Simulation summary

MACE-MPA-0+D3(BJ) (machine-learned potential) gives CsScS2 [P63/mmc] a lowest Γ-point phonon frequency excluding acoustic modes (imaginary reported as negative) of 52.70 cm^-1. GGA-PBEsol gives Mg3Zn4S5Se2 [R3m] a lowest Γ-point phonon frequency excluding acoustic modes (imaginary reported as negative) of 27.47 cm^-1, a mean high-frequency relative permittivity of 5.456, a lattice thermal conductivity (κxx + κyy + κzz)/3 at 300 K of 9.066 W m⁻¹ K⁻¹, a lattice thermal conductivity κ⊥ (normal to c) at 300 K of 10.60 W m⁻¹ K⁻¹, a lattice thermal conductivity parallel to c (300 K) of 6.002 W m⁻¹ K⁻¹ and a lattice thermal conductivity (κxx + κyy + κzz)/3 at 300 K with one isotope per element of 9.489 W m⁻¹ K⁻¹. MACE-MPA-0 (machine-learned potential) predicts that YCuIn [P63/mmc] has a lowest Γ-point phonon frequency excluding acoustic modes (imaginary reported as negative) of -60.99 cm^-1. GGA-PBEsol predicts that SrAg2AlGe [Imm2] has a lowest Γ-point phonon frequency excluding acoustic modes (imaginary reported as negative) of 59.73 cm^-1. PBEsol+U+D3(BJ)-ATM predicts that zinc-blende ZnS [F-43m] (+2% uniaxial strain along [001]) has a lowest Γ-point phonon frequency excluding acoustic modes (imaginary reported as negative) of 291.3 cm^-1, a mean high-frequency relative permittivity of 5.842, a n_avg (long-wavelength limit, mean over directions) of 2.417 and a birefringence Δn (ne − no) of 0.021. Experimentally, unstrained ZnS (cubic, F-43m) has an electronic permittivity of 5.1 (298 K) and a refractive index of 2.36 (polycrystal, at 600 nm, CVD, hot isostatically pressed, multispectral grade). Experimentally, unstrained ZnS (wurtzite, P63mc) has a size of the birefringence of 0.004 (single crystal, at 1400 nm). r²SCAN predicts that Nb2FePtSn2 [I-42d] has a lowest Γ-point phonon frequency excluding acoustic modes (imaginary reported as negative) of 96.92 cm^-1. MACE-MPA-0 (machine-learned potential) predicts that Cu2AlBiO6 [R3] has a lowest Γ-point phonon frequency excluding acoustic modes (imaginary reported as negative) of 106.0 cm^-1. PET-OMat-S (machine-learned potential) predicts that Pb4GeTe5 [Immm] has a lowest Γ-point phonon frequency excluding acoustic modes (imaginary reported as negative) of -100.1 cm^-1. HSE predicts that Cs3Au3P2 [R-3m] (+2.25% strain along the [11-20] axis, no transverse cell relaxation) has a lowest Γ-point phonon frequency excluding acoustic modes (imaginary reported as negative) of 24.50 cm^-1. MACE-MPA-0 (machine-learned potential) gives manganese metasilicate (MnSiO3) [R-3] ((0001)-plane biaxial strain: -0.8%) a lowest Γ-point phonon frequency excluding acoustic modes (imaginary reported as negative) of 165.8 cm^-1. HSE gives BaIr2Ni [R-3m] a lowest Γ-point phonon frequency excluding acoustic modes (imaginary reported as negative) of 35.23 cm^-1. r²SCAN gives antimony(V) oxide (Sb2O5) [C2/c] a lowest Γ-point phonon frequency excluding acoustic modes (imaginary reported as negative) of 118.0 cm^-1. PET-OMat-S (machine-learned potential) predicts that TaGe [I41md] has a lowest Γ-point phonon frequency excluding acoustic modes (imaginary reported as negative) of 90.33 cm^-1. GGA-PBEsol gives YAgSeS [P3m1] a lowest Γ-point phonon frequency excluding acoustic modes (imaginary reported as negative) of 15.57 cm^-1, a mean high-frequency relative permittivity of 8.100, a n_avg (long-wavelength limit, mean over directions) of 2.846 and a birefringence Δn (ne − no) of -0.052. SOGGA predicts that BTO (BaTiO3) [R-3] has a lowest Γ-point phonon frequency excluding acoustic modes (imaginary reported as negative) of 111.1 cm^-1, a mean high-frequency relative permittivity of 5.012, a n_avg (long-wavelength limit, mean over directions) of 2.239 and a birefringence Δn (ne − no) of -0.143. Experiment gives BaTiO3 (P4mm) a size of the birefringence of 0.064 (single crystal, at 600 nm). Experiment gives BaTiO3 (phase not stated) a refractive index of 2.42 (at 632.8 nm, above the Curie temperature). Experiment gives BaTiO3 (tetragonal perovskite, P4mm) an electronic permittivity of 5.3 (single crystal, ellipsometry). GGA-PBEsol predicts that WRuIr2 [I-4m2] has a lowest Γ-point phonon frequency excluding acoustic modes (imaginary reported as negative) of 120.3 cm^-1.